compound & symmetry & case & theory & remark & result & lab value \\
\hline
tetragonal FeIr$_2$Ni & P4/mmm, no. 123 & - & r2SCAN & not the ground state & density of states within about 0.2 eV of the Fermi level 0.860 states/eV per atom; mean Fermi velocity 3.574 10⁵ m/s; spin polarisation near the Fermi level 44.76 %; largest spin moment on one atom 3.231 μB & - \\
tetragonal Ca$_2$MnCoO$_6$ & P4/mmm, no. 123 & - & PBEsol & - & volume 10.2 Å³ per atom & - \\
monoclinic WMoS$_3$Se & Cm, no. 8 & +0.75% biaxial strain in the (100) plane & r2SCAN+rVV10 & - & mean electron effective mass 0.57 electron masses & - \\
InGe2SbS5 & - & sheet & GLLB-SC & - & mean electron effective mass 0.26 electron masses & - \\
Ca2WTeO8 & I-4 & - & HSE06@PBE & - & calculated smallest direct gap 4.837 eV & - \\
monoclinic YAl$_3$O$_6$ & Pm, no. 6 & - & MACE-MPA-0 (machine-learned potential) & - & formation energy -3.15 eV per atom & - \\
orthorhombic Fe$_2$PtNi & Pmmm, no. 47 & +1% biaxial strain in the (001) plane & LDA & - & calculated band gap 0.00 eV & - \\
anti-CdCl2-type dicesium oxide & - & +2.4% biaxial strain in the (0001) plane, other dimensions held & HSE06@PBE & - & calculated smallest direct gap 2.769 eV & unstrained Cs2O (R-3m): smallest direct gap = 2.2 eV (powder, 4.2 K, optical absorption) \\